MgCu2-type cerium dialuminide
functional: LAK
enthalpy of formation: -0.53 eV atom⁻¹
lab value: formation enthalpy = -150 kJ/mol (powder, 300 K, direct isoperibol calorimetry)

C15 ZrMo2 (Fd-3m)
functional: PET-OMat (a learned potential that was trained on PBE), at its own relaxed structure and not DFT's
enthalpy of formation: -0.13 eV atom⁻¹
lab value: formation enthalpy = -0.06011 eV/atom (powder, high-temperature direct synthesis calorimetry)

B1 lead sulfide
functional: rVV10
enthalpy of formation: -0.62 eV atom⁻¹
lab value: formation enthalpy = -100.4 kJ/mol (298 K)

monoclinic potassium hydroxide (P21/c)
functional: BLYP
enthalpy of formation: -1.36 eV atom⁻¹
lab value: KOH (monoclinic, P21/m): formation enthalpy = -424.7 kJ/mol, or -1.467 eV/atom (298.15 K)

mullite-type BiMn2O5
functional: rVV10
enthalpy of formation: -1.80 eV atom⁻¹

Ti2Ga (P63/mmc)
functional: PET-OMATPES (a learned potential that was trained on r2SCAN), at its own relaxed structure and not DFT's
enthalpy of formation: -0.47 eV atom⁻¹
lab value: formation enthalpy = -117 kJ/mol, or -0.404 eV per atom (give or take 0.015, by high-temperature direct synthesis calorimetry)

rock-salt MnO (Fm-3m)
functional: LDA
enthalpy of formation: -1.19 eV atom⁻¹
lab value: formation enthalpy = -385.1 kJ/mol, or -1.996 eV/atom (cubic, 298 K)

inverse spinel iron orthotitanate (Imma)
functional: revPBE+D3
remark: D3 may have made this false
enthalpy of formation: -1.78 eV atom⁻¹
lab value: Fe2TiO4 (Fd-3m): formation enthalpy = -1515 kJ/mol, or -2.2435 eV/atom (298 K)

hexagonal Bi3(TeO6)(BO3) (P63)
functional: LAK
enthalpy of formation: -1.59 eV atom⁻¹

tetragonal lead titanate (P4mm)
functional: revPBE
remark: it relaxed far from the starting structure
enthalpy of formation: -2.18 eV atom⁻¹
lab value: formation enthalpy = -1198.7 kJ/mol (macedonite, 298.15 K)

trigonal Bi4GeTe7 (P-3m1)
functional: r²SCAN
enthalpy of formation: -0.22 eV atom⁻¹
lab value: formation enthalpy = -231.7 kJ/mol, or -0.2001 eV/atom (powder, 298 K, EMF of concentration cells)

YbPO4 (I41/amd)
functional: vdW-DF-cx
enthalpy of formation: -2.83 eV atom⁻¹
lab value: formation enthalpy = -1937 kJ/mol (powder, 298 K, oxide-melt drop solution calorimetry)

Na3MoO4Cl (P4/nmm)
functional: B3LYP
enthalpy of formation: -2.23 eV atom⁻¹

orthorhombic cesium tetrachloromercurate (Pnma)
functional: revTPSS
enthalpy of formation: -1.48 eV atom⁻¹

bytízite (Cu3SbSe3)
functional: r²SCAN
enthalpy of formation: -0.18 eV atom⁻¹
lab value: formation enthalpy = -164 kJ/mol (at 298 K, by electromotive force measurements)

monoclinic KSb5S8 (Pc)
functional: HSE06+D3
enthalpy of formation: -0.47 eV atom⁻¹

cubic LaTi2Al20 (Fd-3m)
functional: optB88-vdW
enthalpy of formation: -0.27 eV atom⁻¹

cubic rhenium monosilicide (P213)
functional: vdW-DF2
enthalpy of formation: 0.03 eV atom⁻¹
lab value: formation enthalpy = -52.9 kJ/mol (298 K)

β-K3AlF6 (I4/m)
functional: GGA-PBE
enthalpy of formation: -3.16 eV atom⁻¹
lab value: K3AlF6 (I41/a): formation enthalpy = -795 kcal/mol (298 K)

monoclinic calcium metavanadate (C2/m)
functional: r²SCAN
enthalpy of formation: -2.82 eV atom⁻¹
lab value: formation enthalpy = -2329.3 kJ/mol (single crystal, 298 K)

GdFe3(BO3)4 (R32)
functional: HSE
enthalpy of formation: -2.39 eV atom⁻¹

Ta4AlC3 MAX phase
functional: GGA-PBEsol
enthalpy of formation: -0.65 eV atom⁻¹

orthorhombic bismuth tantalate (Pnna)
functional: optB86b-vdW
enthalpy of formation: -2.38 eV atom⁻¹

cubic uranium nitride (Fm-3m)
functional: GGA-PBEsol
enthalpy of formation: -1.38 eV atom⁻¹
lab value: formation enthalpy = -296.49 kJ/mol, or -1.5365 eV/atom (298.15 K)

scheelite-type NaIO4 (I41/a)
functional: HSEsol
enthalpy of formation: -0.61 eV atom⁻¹
lab value: formation enthalpy = -429.3 kJ/mol (298.15 K)

monoclinic Mg7Si4O14(OH)2 (C2)
functional: r²SCAN
enthalpy of formation: -2.84 eV atom⁻¹

A15 Ti3Ir (Pm-3n)
functional: r²SCAN
enthalpy of formation: -0.62 eV atom⁻¹

chalcopyrite zinc tin antimonide
functional: HSE06+D3
enthalpy of formation: -0.05 eV atom⁻¹

orthorhombic silicon diselenide
functional: HSE06+D3
enthalpy of formation: -0.48 eV atom⁻¹
lab value: formation enthalpy = -180 kJ/mol (298 K, thermochemical tables)

CuSiO3·H2O (R-3)
functional: HSE
enthalpy of formation: -1.67 eV atom⁻¹
lab value: formation enthalpy = -324.8 kcal/mol for CuSiO3(H2O) (dioptase)

orthorhombic nickel orthovanadate (Cmce)
functional: B3LYP
enthalpy of formation: -2.12 eV atom⁻¹

cubic yttrium hexaboride (Pm-3m)
functional: RPBE
enthalpy of formation: -0.40 eV atom⁻¹